DFT results

When B2 IrAl (Pm-3m) is calculated with PBEsol, the cell length a is 2.990 Å. As measured, it has a = 2.983 Å (CsCl type). When the (100) surface of In4GaP5 (Imm2) (6.1 Å film) is calculated with PBEsol, the E_vac − E_VBM is 5.2 eV. When the (110) facet of chalcopyrite beryllium silicon nitride (10.1 Å thick film) is calculated with HSE06, the E_vac − E_VBM is 7.0 eV. When the (010) facet of monoclinic ordered In0.2Ga0.4Al0.4As (Cm) (6.2 Å thick film) is calculated with PBE+D3, the CBM depth below vacuum is 4.7 eV. We ran r2SCAN on neutral nitrogen at an interstitial site (N_i) in tetragonal Al4 Sr1 (I4/mmm) (25 atoms per supercell) and found that its density of states within about 0.4 eV of the Fermi energy is 0.231 states/eV per atom. When monoclinic ordered NiGe0.25Si0.75 (Pm) is calculated with PBEsol, the atomic volume is 12 Å³/atom. When the (110) facet of tetragonal manganese aluminum (P4/mmm) (11.6 Å thick film) is calculated with PBEsol, the E_vac − E_F is 4.6 eV. When Zr6MnTe2 (P-62m) is calculated with PBE, the atomic volume is 21 Å³/atom. When neutral carbon at an interstitial site (C_i) in triclinic Al10 Cu1 Ta1 (P-1) (36 atoms per supercell) is calculated with r2SCAN, the density of states within about 0.4 eV of the Fermi energy is 0.379 states/eV per atom. When the (10-10) facet of wurtzite aluminum arsenide (17.4 Å thick film) is calculated with PBE, the computed electronic band gap is 1.6 eV. As measured, bulk AlAs (cubic, F-43m) has a band gap of 2.16 eV (indirect). We ran LDA on neutral copper at an interstitial site (Cu_i) in trigonal Cl5 I1 Mg3 (P31m) (27 atoms per supercell) and found that its cell spin magnetic moment is 0.998 μ_B and its largest atomic spin magnetic moment is 0.220 μ_B. We ran PBEsol on the (010) facet of orthorhombic Fe1 Mo1 (Cmme) (6.3 Å thick film) and found that its density of states within about 0.2 eV of the Fermi energy is 0.969 states/eV per atom, its spin polarisation of the electronic states near the Fermi level is -15.22 % and its largest atomic spin magnetic moment is 2.320 μ_B. We ran LDA on the (11-20) facet of rhombohedral ordered Cd0.5Zn0.5Se0.5Te0.5 (R3m) (8.4 Å thick film) and found that its γ_surf is 0.3 J m-2. When the neutral oxygen vacancy (V_O) in cubic lutetium oxide (40 atoms per supercell) is calculated with PBEsol, the mean outward displacement of first-shell atoms from the defect site is 0.035 Å and the maximum host-atom displacement is 0.061 Å. We ran PBE+D3(BJ) on a two-dimensional (2D) nanosheet of monoclinic arsenic triselenide (P21/c) (thickness of 3 layers) and found that its cleavage energy E_cl is 0.5 J m-2. We ran PBEsol on the (100) facet of orthorhombic perovskite SRO (5.5 Å thick film) and found that its E_vac − E_F is 4.3 eV. Experimentally, SrRuO3 (perovskite, Pnma) has a work function of 5.2 eV. When tetragonal Al8 Cu1 Mo2 Ni1 (P4/mmm) is calculated with r2SCAN, the density of states within about 0.4 eV of the Fermi energy is 0.176 states/eV per atom. We ran HSE06 on a two-dimensional (2D) nanosheet of trigonal platinum disulfide (P-3m1) (thickness of 3 layers) and found that its computed E_g (direct) is 1.767 eV. We ran PBE on the neutral tellurium vacancy (V_Te) (6-fold site) in a sheet of antimony telluride (35 atoms per supercell) and found that its E_vac − E_F is 4.3 eV. When trigonal As2 Mn2 Sr1 (P-3m1) is calculated with PBEsol (remark: not the ground state), the density of states within about 0.4 eV of the Fermi energy is 0.814 states/eV per atom, the spin polarisation of the electronic states near the Fermi level is -7.94 % and the largest atomic spin magnetic moment is 2.368 μ_B. In the lab, As2 Mn2 Sr1 (trigonal CaAl2Si2-type, P-3m1) shows an ordered moment of 3.6 μB (for Mn, neutron diffraction). When the (100) facet of α-cadmium sulfate (Pmn21) (13.2 Å thick film) is calculated with PBE, the mean nearest-neighbour (NN) spacing is 1.622 Å, the separation of the film's two opposite outermost atomic planes is 12.21 Å and the min. internuclear distance is 1.486 Å. When the (11-20) facet of rhombohedral C2 Nb1 Zr1 (R-3m) (6.4 Å thick film) is calculated with r2SCAN, the γ_surf is 3.2 J m-2. We ran PBEsol on the (110) facet of zinc-blende gallium bismuthide (F-43m) (11.2 Å thick film) and found that its mean nearest-neighbour (NN) spacing is 2.727 Å, its separation of the film's two opposite outermost atomic planes is 9.470 Å and its min. internuclear distance is 2.707 Å. We ran HSE06@PBE on a sheet of In3Se2S (Cm) (2 layers) (remark: doubtful) and found that its E_vac − E_VBM is 6.0 eV.